{"formula": "monoclinic Zn3MgO4", "sg": "#6", "case": "+4.5% shear strain between [100] and [001]", "xc": "PBE", "calculated smallest direct gap [eV]": 1.277, "experiment": "Zn3MgO4 (alloy, P63mc): band gap 3.83 eV (film, optical absorption)"}
{"formula": "marcasite-type FeSe2", "sg": "#58", "xc": "GW (G0W0@PBEsol)", "calculated smallest direct gap [eV]": 0.784}
{"formula": "rhombohedral SnPbI6", "sg": "#146", "xc": "GW (G0W0@PBE)", "calculated smallest direct gap [eV]": 1.757}
{"formula": "monoclinic Si2GeO6", "sg": "#5", "case": "+2.4% biaxial strain in the (001) plane", "xc": "GLLB-SC", "calculated smallest direct gap [eV]": 8.290}